gaseous Si(nPr)F2, name: difluoro(propyl)silicon; ωB97M-V without VV10//ωB97X-D3(BJ); dipole moment: 2.53 D
gaseous CF3CH=CF2, name: 1,1,3,3,3-pentafluoropropene; B2GP-PLYP-D3(BJ)//ωB97X-D3(BJ); vertical ionization energy: 11.21 eV; adiabatic ionization energy: 10.66 eV; adiabatic electron affinity: 0.03 eV
the product complex of the gas-phase reaction Hf(CH3O)(MeCp)2(CH3) + Si(NH2)4 → Hf(CH3O)(MeCp)2(NH2) + Si(CH3)(NH2)3, singlet; second reactant: a molecular model of an amino group; surface modeled: silicon nitride; r2SCAN-D4//ωB97X-D3(BJ) (remark: not checked against measurements); enthalpy at 298 K relative to the separated reactants: -46.4 kJ/mol
LiIr (P-6m2); DFT (PBEsol); lattice constant a: 2.637 Å; lattice constant c: 4.363 Å; vs observed: a = 2.65, c = 4.399 Å (hexagonal, isostructural to LiRh (P-6m2), powder XRD)
AlN(10-10) with all top-layer Al and N atoms singly terminated by NH2 and H, respectively, etch step *Al + *NH2 + HF(g) + HF(g) → *Al-F + HF(g) + NH3(g) (HF turning NH2 into NH3, with a second HF as the proton's relay), computational cell spanning 0.93 nm² in the surface plane; HSE06-D3(BJ)//r2SCAN+rVV10; calculated gap of the thin slab with its surface states (before the step): 4.91 eV; highest occupied level of the slab (before the step, relative to vacuum): -5.93 eV; lowest unoccupied level of the slab (before the step, relative to vacuum): -1.01 eV; calculated gap of the thin slab with its surface states (after the step, with any gaseous product gone): 4.93 eV; highest occupied level of the slab (after the step, with any gaseous product gone, relative to vacuum): -6.23 eV; lowest unoccupied level of the slab (after the step, with any gaseous product gone, relative to vacuum): -1.30 eV
reaction Ti(NH2)CpCl2* → TiCpCl2* + NH2* on N/Ti-terminated TiN(100); optB88-vdW//rev-vdW-DF2 (remark: this method puts whole depositions too far uphill); reaction energy (each species adsorbed separately): 0.40 eV
Al7GaN8 (Cm, monoclinic), substitutional Co on the Al site, alloy with ordered site occupancy, 2a crystallographic site with 4 adjacent nitrogen atoms, 1.90 Å away on average, μ_i set to the energy per atom of each pure element; hybrid DFT (HSE06) (remark: a hybrid suits this metal reservoir poorly; not checked against measurements); formation energy with Fermi level in mid gap: 3.36 eV; most stable charge with Fermi level in mid gap: -1 e; formation energy with Fermi level at valence band top (charge +1): 3.52 eV; formation energy with Fermi level at valence band top (charge 0): 3.98 eV; formation energy with Fermi level at valence band top (charge -1): 5.98 eV
amorphous In-Ga-Zn oxide (In:Ga:Zn = 3:1:2), Zn atom (bonded to 4 O; 2.89 Å from the defect) at interstitial H (charge -1; as a hydroxyl; nearest metals Zn at 2.4 Å, Zn at 2.4 Å, Zn at 2.6 Å, In at 2.6 Å and In at 2.7 Å); HSE06 on r2SCAN geometries (remark: such values missed their lab check; a learned potential made the glass; it may ionize in a larger cell; metals trap two of the electrons, and in HSE06 such forms are almost never as stable as charge +1; the sign means little, as η is near 1); quadrupole coupling C_Q of ⁶⁷Zn: -25.1 MHz
a free-standing (101) film of 5 cation layers cut from tetragonal (P42/nmc) HfO2, indexed on a 3.6 × 3.6 × 5.2 Å cell, 1×2 cell, bare; one-shot HSE06 on r2SCAN+rVV10 orbitals and geometries (remark: not checked against measurements); energy of the crystal that it was cut from relative to the bulk monoclinic (P21/c) phase: 155.5 meV per cation
TiAl3 (I4/mmm), interstitial C, under 1 bar each of CH4 and H2, if no compound forms; RPBE on rescaled r2SCAN geometries (remark: not checked against measurements; beyond the dilute limit, so only a formal value); log10 of the solubility in C atoms per host atom (800 °C): -1.9
quartz (silicon dioxide) (P3_221, trigonal), complex formed by substitutional C on the O site and substitutional B on the Si site, charge state 0, C1 symmetry; DFT (r2SCAN); mean distance from B to 2 O neighbours (for the defect's B): 1.359 Å; bond length C-O (at the defect): 1.402 Å; net spin moment: 1 μB
amorphous Si3N4 with 4.3 NH2 and 4.3 NH per 100 Å² of surface, reaction N-H* + MoCl5 → N-MoCl4* + HCl at a full inhibitor layer of 2,2,6,6-tetramethyl-3,5-heptanedione (enol) (bound by Hthd + NH2* → C11H19O2* + NH3; 1.7 per nm²), less one molecule per cell,, at a gas pressure of 10 Pa, in a 1.16 nm² simulation cell; transition-state theory on r2SCAN+rVV10 (remark: not checked against measurements; its edge-sharing tetrahedra may be unusually reactive; one patch of a glass that a learned potential made; the reference layer relaxed to a lower form; the slab has a lower form; with estimated vibrations); Arrhenius activation energy of desorption of the gaseous product (400 °C): 0.92 eV; log10 of the prefactor of desorption of the gaseous product in s⁻¹ (400 °C): 16.0; log10 of the rate constant of desorption of the gaseous product in s⁻¹ (400 °C): 9.1